| Formula | Symmetry | Method | Remark | Result | observed |
|---|---|---|---|---|---|
| La₂Si | Pnma, orthorhombic | r2SCAN | - | ρ 5.59 g cm⁻³; decomposition energy ΔEd (compound minus competing phases) 13 meV atom⁻¹; E_coh 4.77 eV/atom; total DOS at the Fermi energy 0.53 per eV per atom | - |
| GdGe₃₉SbTe₈Se₃₁ | P1, triclinic | r2SCAN | - | decomposition energy ΔEd (compound minus competing phases) 84 meV atom⁻¹ | - |
| AgNiO₂ (silver nickel oxide) | C2/m, monoclinic | r2SCAN | the magnetic order is undecided | maximum on-site magnetic moment 0.90 Bohr magnetons; Js 0.26 T; magnitude of the spin polarization at the Fermi level 100 %; ferromagnetic stabilization energy relative to the lowest competing magnetic order 2 meV per magnetic atom | AgNiO2 (2H hexagonal, charge-ordered sqrt3 x sqrt3 cell, P6322): ordered moment = 1.522 μB (for Ni, 4 K, neutron powder diffraction) |
| ZrNi4As2 | P42/mnm | LDA | - | K0 209 GPa | - |
| Zr₃Si₂AsSe₃(001) surface | Pmmn, orthorhombic | r2SCAN | - | surface energy σ 0.13 J/m² | - |
| Ba2BiNbO6 | R-3 | r2SCAN | - | average volume per atom 15.8 Å^3/atom | - |
| Ba₂LaCu₄ | R-3m, rhombohedral | r²SCAN+rVV10 | - | formation energy per atom -0.09 eV/atom | - |
| Ba₂₄PaZr₂TcO₃₂ | P4/mmm, tetragonal | r2SCAN | the magnetic order is undecided | maximum on-site magnetic moment 2.25 Bohr magnetons; Js 0.04 T; ferromagnetic stabilization energy relative to the lowest competing magnetic order 0.0 meV per magnetic atom | - |
| Y2AgAuO4 | P-6m2 | r2SCAN | - | net magnetic moment μ 0.00 μB per atom | - |
| YAu₂ | I4/mmm, tetragonal | r²SCAN+rVV10 | - | shear modulus μ 43 GPa; elastic modulus (E) 114 GPa | - |
| B₃AsP₂ | P3m1, trigonal | QSGW with the vertex | - | vertex-corrected QSGW band gap 1.87 eV; lowest direct QP bandgap (QSGW incl. vertex correction) 3.55 eV | - |
| BiScO3 | R3c | DD-RSH-CAM with spin-orbit coupling | - | theoretical band gap 4.48 eV | - |